Calculated properties

| Crystal | Space group | Functional | Result | measured |
|---|---|---|---|---|
| MgCuSb | Cmc2_1 | r2SCAN+SOC | density of states within about 0.4 eV of the Fermi level 0.118 states/eV per atom | - |
| HfTi5AlC3 | R3m | r2SCAN+SOC | density of states within about 0.4 eV of the Fermi level 0.470 states/eV per atom | - |
| L21 TaCo2Al | - | r2SCAN | density of states within about 0.4 eV of the Fermi level 0.227 states/eV per atom; spin polarisation near the Fermi level 97.21 %; largest spin moment on one atom 1.158 μB | ordered moment = 0.75 μB (for Co) |
| Hf3Rh2In3 | P-62m | HSE06 | density of states within about 0.4 eV of the Fermi level 0.359 states/eV per atom | - |